At the r²SCAN level, RaMg2Sb2O8 (R-3) shows a volume of 14.9 Å³ per atom.

At the DD-r²SCANH with spin-orbit coupling level, HgGa2Se3 (C2/m) shows an excess of the least direct gap over the band gap by DD-r2SCANH of 0.26 eV.

At the r²SCAN level, Fe2MoAl (Fm-3m) (spin-unpolarized) shows a shear modulus of 54.4 GPa and a Young's modulus of 152 GPa.

At the vdW-DF-cx level, Li3ZnF6 (R3) shows a volume of 10.1 Å³ per atom.

At the anisotropic Eliashberg theory in r²SCAN level, NiZnAl4 (P4/mmm) (spin-orbit: if heavy) shows a superconducting temperature by anisotropic Eliashberg theory in r2SCAN, with any correction for spin-orbit coupling of 0.0 K.

At the r²SCAN level, Cu2GeTe3 (Imm2) shows a spin polarisation of the current, negative for the minority spin of 0.00 %, a lowest plasma frequency of any direction of 1.14 eV, a highest plasma frequency of any direction of 1.80 eV, a resistivity times mean free path of 94.3 10⁻¹⁶ Ω m², a resistivity times mean free path, along the best axis of 67.9 10⁻¹⁶ Ω m² and a resistivity times mean free path, along the worst axis of 159.7 10⁻¹⁶ Ω m².

At the r²SCAN with the coupling to phonons level, Ba2LaO3 (Immm) shows a Sommerfeld coefficient γ in r2SCAN, with any correction for spin-orbit coupling of 5.46 mJ/(mol K²).

At the the bands' velocities (r²SCAN, with PBEsol's spin-orbit correction) level, TaPd9Sn2 (P4/mmm) shows a plasma energy in r2SCAN of 2.10 eV.

According to r²SCAN, Sc2InSn3 (I4_1/amd) has a density of 6.68 g/cm³, an energy above competing phases of -5 meV/atom, a cohesive energy of 3.86 eV/atom and a states at Fermi level of 0.41 per eV per atom.

At the r²SCAN+U, from the elastic constants level, CaCoTi(PO4)3 (R3c) shows a longitudinal sound speed of a polycrystal of 8.12 km/s, a shear sound speed of a polycrystal of 4.14 km/s and a Debye temperature from the elastic constants of 591 K.

At the r²SCAN+rVV10 level, CsLiZnO2 (I-4m2) shows a magnetic moment of 0.00 μB per atom.

At the B3LYP level, chalcopyrite CuAlSe2 shows a calculated band gap of 2.43 eV. In experiments on it, the band gap is 2.67 eV (direct).

According to r²SCAN+rVV10, TlYTe2 (R-3m) has a volume of 34.1 Å³ per atom.

According to Boltzmann equation in r²SCAN, Cd2As3I (C2/c) has a share of the lattice thermal conductivity that is tunnelling between modes at 300 K by the Boltzmann equation in r2SCAN of 6.54 %, a ratio of the best direction's lattice thermal conductivity to the worst's at 300 K by the Boltzmann equation in r2SCAN of 1.40, a lattice thermal conductivity in its worst direction at 300 K by the Boltzmann equation in r2SCAN of 1.27 W/(m K), a mean width of the phonons, as a share of their frequency, at 300 K by the Boltzmann equation in r2SCAN of 2.39 % and a mean lattice thermal conductivity in r2SCAN at 300 K of 1.51 W/(m K).

According to HSE06, of the electrons alone, at long wavelengths, BaAlSi5O2N7 (P1) has a birefringence of 0.040 and a refractive index of 1.913.

At the r²SCAN level, the (001) surface plane of Sc4GeTe4 (C2/m) shows a work function of 4.90 eV.

At the r²SCAN level, Ti3MoB4 (Pm) shows a shear modulus of 205 GPa and a Young's modulus of 480 GPa.

According to r²SCAN, Ca2Si3O8 (C2/m) has a lattice thermal conductivity in its best direction at 300 K by the Boltzmann equation in r2SCAN of 6.41 W/(m K).

At the GGA-PBEsol level, Nb3Se2 (I4/mmm) shows a phonon-limited resistivity at 300 K along the best direction, with spin-orbit coupling of 17.28 μΩ cm, a ratio of the highest to the lowest resistivity by direction, with spin-orbit coupling of 10.61, a phonon-limited resistivity at 77 K by Ziman's formula, with spin-orbit coupling of 3.60 μΩ cm, a rise of the phonon-limited resistivity with temperature at 300 K, with spin-orbit coupling of 0.365 % per K, a Drude lifetime of the electrons at 300 K, with spin-orbit coupling of 11.4 fs and a plasma energy in PBEsol, with spin-orbit coupling of 4.16 eV.

At the r²SCAN level, Pd2CuBe (P4/mmm) shows a shear modulus of 63 GPa and a Young's modulus of 169 GPa.

According to r²SCAN+U, the (11-1) surface plane of NiV2O6 (P2_1/c) has an ionization energy of 7.70 eV.

According to r²SCAN, Cs2Au4Cd5 (Fmmm) has a formation energy of -0.23 eV per atom.

According to r²SCAN, the (11-22) surface plane of Hf6ON2 (P-31m) has a surface energy of 2.37 J/m².

According to r²SCAN+rVV10, Ba2Zn2Sb3 (C2/m) has a shear modulus of 26 GPa and a Young's modulus of 64 GPa.

At the HSE level, Cs2KCrCl6 (Fm-3m) (remark: the magnetic order is undecided) shows a magnetic moment of 0.00 μB per atom.

At the r²SCAN level, Sc2CdN (Cmcm) (remark: the magnetic order is undecided) shows a magnetic moment of 0.04 μB per atom.

According to r²SCAN, β-BiTaO4 has a lattice thermal conductivity along a at 300 K by the Boltzmann equation in r2SCAN of 1.96 W/(m K), a lattice thermal conductivity along b at 300 K by the Boltzmann equation in r2SCAN of 1.79 W/(m K), a lattice thermal conductivity along c at 300 K by the Boltzmann equation in r2SCAN of 2.38 W/(m K), a free path beyond which half of the heat is carried at 300 K by the Boltzmann equation in r2SCAN of 6.5 nm, a mean lattice thermal conductivity with one isotope of each element at 300 K by the Boltzmann equation in r2SCAN of 2.03 W/(m K) and a share of the heat-carrying phonons' scattering that is by four-phonon collisions at 300 K by the Boltzmann equation in r2SCAN of 13.1 %.

According to r²SCAN+rVV10, Ag2InGaSe4 (I-4) has a formation energy of -0.50 eV per atom.

According to r²SCAN, famatinite-type InGa3P4 (I-42m) has a calculated band gap of 1.78 eV.

At the a learned potential, at 300 K with vibrations, on a structure that the potential relaxed and DFT didn't level, LaTi4S8 (R-3m) shows a volume at 300 K with vibrations by a learned potential of 21.49 Å³ per atom.

At the Boltzmann equation in r²SCAN+rVV10 level, CaZn2As2 (P-3m1) shows a share of the lattice thermal conductivity that is tunnelling between modes at 300 K by the Boltzmann equation in r2SCAN of 3.03 %, a ratio of the best direction's lattice thermal conductivity to the worst's at 300 K by the Boltzmann equation in r2SCAN of 1.64, a lattice thermal conductivity in its worst direction at 300 K by the Boltzmann equation in r2SCAN of 3.65 W/(m K), a mean width of the phonons, as a share of their frequency, at 300 K by the Boltzmann equation in r2SCAN of 1.98 % and a mean lattice thermal conductivity in r2SCAN with dispersion forces at 300 K of 5.19 W/(m K).

At the r²SCAN+rVV10 level, B3 MgO shows a volume of 11.8 Å³ per atom. In experiments on MgO (Fm-3m), the volume is 9.35 Å³/atom (300 K, diffraction).